First-principles data

PBEsol run on Sn2HfTiO6 (P4/mmm) finished: calculated energy band gap = 1.1 eV
HSEsol run on CdHgSe2 (R3m), biaxially strained by -3% in the (0001) plane finished: calculated energy band gap = 0.4 eV
r2SCAN run on In5ScN6 (P31m) finished: calculated energy band gap = 1.1 eV
HSEsol run on α-NaFeO2-type sodium indate (R-3m), using the CuInO2 cell parameters finished: calculated energy band gap = 2.3 eV [experimental value: unstrained NaInO2 (rhombohedral delafossite, R-3m): band gap = 3.9 eV (powder, diffuse reflectance spectroscopy)]
PBEsol run on TaNbO5 (Pm), at 6 GPa finished: calculated energy band gap = 2.0 eV
WC run on CdZnO2 (P3m1), -3% uniaxial strain along [0001] finished: calculated energy band gap = 0.0 eV
HSEsol run on Cr4AlS8 (F-43m), using the Mo4AlS8 cell parameters finished: calculated energy band gap = 0.0 eV
HSE06 run on lithium orthoantimonate (Pmn21) finished: calculated energy band gap = 4.4 eV
HSE06@PBE run on zinc sulfide (P63/mmc), relaxed from P63/mmc finished: calculated energy band gap = 2.6 eV [experimental value: ZnS (zinc blende, F-43m): band gap = 3.7 eV]
PBEsol run on Mg3Zn5O8 (P3m1), +3% shear strain between [11-20] and [0001] finished: calculated energy band gap = 1.3 eV
LDA run on GeBi3SbTe7 (P3m1), biaxially strained by -1.5% in the (0001) plane finished: calculated energy band gap = 0.4 eV
PBEsol run on Sr2HfNbO6 (I4/m), biaxially strained by -2.25% in the (100) plane finished: calculated energy band gap = 0.0 eV
HSE06@PBE run on chalcopyrite silver gallium sulfide finished: calculated energy band gap = 2.2 eV [experimental value: band gap = 2.73 eV (chalcopyrite, 300 K)]
r2SCAN run on ScB3N4 (Imm2), using the AlB3N4 cell parameters finished: calculated energy band gap = 0.0 eV
HSE06 run on LaBiAl2O6 (P4/nbm) finished: calculated energy band gap = 4.1 eV
PBE+D3 run on AlB5N6 (Amm2) finished: calculated energy band gap = 2.5 eV
HSEsol run on Lu4Ti3O12 (R-3) finished: calculated energy band gap = 4.1 eV
LDA run on Ni7Ru (Im-3m) finished: calculated energy band gap = 0.0 eV
HSE06 run on H2FeSeO5 (C2/c) finished: calculated energy band gap = 2.1 eV
HSEsol run on HfSnSe4 (P-3m1) finished: calculated energy band gap = 0.9 eV
LDA run on In3Ga2As5 (R3m), +1.6% biaxial strain in the (11-20) plane finished: calculated energy band gap = 0.0 eV
r2SCAN run on ilmenite cadmium metastannate finished: calculated energy band gap = 1.8 eV [experimental value: band gap = 3.07 eV (ilmenite)]
GW (G₀W₀@PBE) run on cubic double perovskite strontium aluminum tantalate finished: calculated energy band gap = 5.3 eV
HSEsol run on cubic thorium dioxide, shear strain of +5.4% between the [001] and [110] directions finished: calculated energy band gap = 6.0 eV [experimental value: unstrained ThO2 (fluorite, Fm-3m): band gap = 6.0 eV]